Simulation summary

Compound  Space group  System  Functional  Result  experimental value
LaHfP2  R-3m  -  r2SCAN  ρ(300 K) 18.9 μΩ-cm  -
Lu2TaNbO8  I-4  -  N12  directional harmonic mean hole mass ⟨1/mh*⟩⁻¹ 2.099 m_e  -
GaAlNP  P3m1  uniaxial strain ε = +4.5% along [0001]  r2SCAN  a 3.481 angstrom; lattice constant c 6.060 angstrom; ρ 3.700 g cm⁻³; mean nearest-neighbor separation 2.058 angstrom; distance from phosphorus to the closest atom in its first coordination shell 2.279 angstrom; maximum first-shell P–neighbour separation r_max 2.417 angstrom  -
CuGaC4P4  P-43m  -  PET-OMAD-S (machine-learned potential)  V/N 29.4 Å³ per atom  -
BeHg2Te3  P3m1  -  PET-MAD-S 1.6 (machine-learned potential)  stiffness matrix element C44 16.02 GPa; Poisson's ratio from the Hill-averaged bulk and shear moduli 0.330; longitudinal wave speed cL in a polycrystal 3.025 km/s; polycrystalline shear wave velocity 1.524 km/s; elastic Debye temperature θD 161.8 K  -
L12 MnPt3  Pm-3m  -  PBEsol  V/N 14.5 Å³ per atom  volume 14.80 Å³/atom (diffraction)
Pb5SnS6  C2/m  -  PET-MAD-S 1.6 (machine-learned potential)  highest Gamma-point phonon wavenumber of the calculated cell 236.8 cm-1  -
Li2InAlSe4  I-4  -  PBEsol  CBM effective mass 0.25 m_e  -
Ti2CN4  P-3m1  -  PBEsol  bulk modulus 185 GPa  -
ScTiAg  P4/nmm  -  r2SCAN  product of resistivity and electron mean free path along the c direction 23.61 10⁻¹⁶ Ω m²  -
Ta2GaC MAX phase  P6_3/mmc  +2.4% uniaxial deformation along [1-100], cell otherwise fixed  r2SCAN  lowest zone-center optical phonon frequency (negative if imaginary) 61.30 cm-1  -
Ba4TeSe3  R-3m  -  PBEsol  V/N 36.7 Å³ per atom  -
VCr3B2  Fmm2  +0.8% uniaxial strain along [001]  PBEsol  DOS near EF (about ±0.2 eV) 0.830 states/eV per atom; energy relative to the unstrained structure 0.831 meV atom⁻¹; σ (uniaxial, tension positive) 3.522 GPa  -
MgHg4STe4  I-4m2  (001) plane strained biaxially by -0.75%  B3PW91  calculated VBM–CBM gap 0.72 eV  -
L12 TiNi3  -  -  AM05  bulk modulus 213 GPa  -
AgHg2InS4  I-42m  -  HSE06  V/N 25.4 Å³ per atom  -